Computed values

Rh2AuAg intermetallic (P2/m, No. 10), on the lattice of Pt2AuAg | GGA-PBEsol | electronic DOS in a window of about ±0.2 eV centered on the Fermi energy 1.480 states/eV per atom | ⟨v_F⟩ 2.984 10⁵ m/s | largest single-site spin moment (m_max) 0.009 μB
zinc telluride (P6422, No. 181) | PET-MAD-S 1.6 (machine-learned potential) (remark: without LO-TO splitting) | ω_max(Γ) 189 1/cm; vs expt.: ZnTe (zinc blende, F-43m): highest zone-centre phonon = 177 cm⁻¹ (single crystal, 300 K, off-resonance Raman)
molybdenum rhenium sulfide Mo3ReS8 (P-6m2, No. 187), at 1.5 GPa | r2SCAN+D3(BJ) | unit-cell edge length a 3.163 angstrom | c-axis length 23.98 angstrom | crystallographic density D_x 5.840 g/cc | mean NN distance 2.393 angstrom | minimum first-shell coordination distance d_min of Re 2.382 angstrom | first-shell Re bond distance (max.) 2.382 angstrom
magnesium cadmium tin selenide MgCdSn2Se4 (Cmmm, No. 65) | SevenNet-l3i5 (machine-learned potential) | mean atomic volume 25.0 A^3/atom
CrPCl (P3m1, No. 156), on the lattice of CrAsCl | r2SCAN+rVV10 | largest single-site spin moment (m_max) 2.634 μB
Sn2GeSiO8 (Cmmm, No. 65), -1.5% biaxial strain in the (010) plane, other dimensions held | GGA-PBEsol | theoretical VBM–CBM gap 1.82 eV
LaScBi2O6 (R3) | GW (G0W0@PBE) | theoretical lowest direct bandgap 4.054 eV
CoAuSn8 intermetallic (C222, No. 21) | WC | electronic DOS in a window of about ±0.2 eV centered on the Fermi energy 0.402 states/eV per atom
potassium tantalum niobium oxide K3TaNb2O9 (P4/mmm, No. 123), +3.38% shear strain between [001] and [110] | GGA-PBEsol | mean NN distance 2.148 angstrom | minimum first-shell coordination distance d_min of Nb 1.987 angstrom | first-shell Nb bond distance (max.) 2.001 angstrom
magnesium zinc oxide Mg3ZnO4 (Pm-3m, No. 221), +1.6% biaxial strain in the (001) plane, other dimensions held | PET-MAD-S 1.6 (machine-learned potential) | strain energy per atom 5.411 meV atom⁻¹ | mean biaxial stress (tension positive) 5.500 GPa
potassium cobalt nickel fluoride K2CoNiF6 (P4/mmm, No. 123) | GGA-PBEsol (remark: doubtful: the run may have ended in a false, metastable or unconverged electronic or spin state) | electronic DOS in a window of about ±0.2 eV centered on the Fermi energy 0.776 states/eV per atom | spin polarisation near the Fermi level -66.18 % | largest single-site spin moment (m_max) 2.617 μB
yttrium gallium aluminum oxide YGa2AlO6 (R3, No. 146) | SevenNet-l3i5 (machine-learned potential) | Hill shear modulus 66.78 GPa | VRH Young's modulus 176.3 GPa | elastic modulus C11 295.6 GPa | elastic modulus C12 150.6 GPa | elastic modulus C13 91.57 GPa | elastic modulus C33 236.6 GPa